How well do first-principles methods describe CsGdMnSe3 (Cmcm)?

Volume: calculated: PBE+U 32.21 Å³/atom; r²SCAN+rVV10 30.64 Å³/atom | measured: 30.98 Å³/atom (153 K, diffraction)